DFT results

Within the RPA on formation and cohesion (on r2SCAN's orbitals), CrNi4 (I4/m) is found to have an atomisation energy per atom within the random phase approximation (RPA) of 4.10 eV per atom and a RPA energy of formation ΔEf of 0.03 eV per atom.
Within the RPA on formation and cohesion (on r2SCAN's orbitals), L10 MnPd (P4/mmm) is found to have an atomisation energy per atom within the random phase approximation (RPA) of 3.60 eV per atom.
zinc-blende BP was studied in the RPA on formation and cohesion (on r2SCAN's orbitals), where its atomisation energy per atom within the random phase approximation (RPA) equals 4.98 eV per atom and its RPA energy of formation ΔEf equals -0.52 eV per atom. Experiment gives it a cohesive energy of 229 kcal/mol (four-coordinate structure) and a formation enthalpy of -0.5985 eV/atom (cubic, 298 K).
Within the RPA on formation and cohesion (on r2SCAN's orbitals), ScInTe3 (Cmc21) is found to have an atomisation energy per atom within the random phase approximation (RPA) of 3.51 eV per atom and a RPA energy of formation ΔEf of -0.897 eV per atom.
SrPt4Ge2 (P42/mnm) was studied in the RPA on formation and cohesion (on r2SCAN's orbitals), where its atomisation energy per atom within the random phase approximation (RPA) equals 5.18 eV per atom and its RPA energy of formation ΔEf equals -0.67 eV per atom.
InSnF3 (Cm) was studied in the RPA on formation and cohesion (on r2SCAN's orbitals), where its atomisation energy per atom within the random phase approximation (RPA) equals 3.64 eV per atom.
Within the RPA on formation and cohesion (on r2SCAN's orbitals), SrMgF4 (C2/c) is found to have an atomisation energy per atom within the random phase approximation (RPA) of 4.94 eV per atom and a RPA energy of formation ΔEf of -3.97 eV per atom.
SiTe (Cmc21) was studied in the RPA on formation and cohesion (on r2SCAN's orbitals), where its atomisation energy per atom within the random phase approximation (RPA) equals 3.39 eV per atom and its RPA energy of formation ΔEf equals -0.04 eV per atom.
Within the RPA on formation and cohesion (on r2SCAN's orbitals), MgZnSeS (P3m1) is found to have an atomisation energy per atom within the random phase approximation (RPA) of 3.19 eV per atom and a RPA energy of formation ΔEf of -1.294 eV per atom.
Within the RPA on formation and cohesion (on r2SCAN's orbitals), BaZn (Pm-3m) is found to have an atomisation energy per atom within the random phase approximation (RPA) of 1.64 eV per atom and a RPA energy of formation ΔEf of -0.187 eV per atom.
Mg5Te4S (Immm) was studied in the RPA on formation and cohesion (on r2SCAN's orbitals), where its atomisation energy per atom within the random phase approximation (RPA) equals 2.99 eV per atom and its RPA energy of formation ΔEf equals -1.14 eV per atom.
Ca5Al2 (Ibam) was studied in the RPA on formation and cohesion (on r2SCAN's orbitals), where its atomisation energy per atom within the random phase approximation (RPA) equals 2.17 eV per atom and its RPA energy of formation ΔEf equals -0.14 eV per atom.
SrCaP2 (P-62m) was studied in the RPA on formation and cohesion (on r2SCAN's orbitals), where its atomisation energy per atom within the random phase approximation (RPA) equals 3.66 eV per atom and its RPA energy of formation ΔEf equals -1.21 eV per atom.
rhombohedral Al4C3 (R-3m) was studied in the RPA on formation and cohesion (on r2SCAN's orbitals), where its atomisation energy per atom within the random phase approximation (RPA) equals 5.19 eV per atom and its RPA energy of formation ΔEf equals -0.30 eV per atom. Measurements on it find a formation enthalpy of -215.8 kJ/mol (298 K).
Within the RPA on formation and cohesion (on r2SCAN's orbitals), hexagonal antiperovskite Ba3SbN (P63/mmc) is found to have an atomisation energy per atom within the random phase approximation (RPA) of 3.60 eV per atom and a RPA energy of formation ΔEf of -1.02 eV per atom.
monoclinic Cu2GeS3 was studied in the RPA on formation and cohesion (on r2SCAN's orbitals), where its atomisation energy per atom within the random phase approximation (RPA) equals 3.51 eV per atom and its RPA energy of formation ΔEf equals -0.42 eV per atom. In experiments on Cu2GeS3 (Cc), the formation enthalpy is -214 kJ/mol (by electromotive force measurements).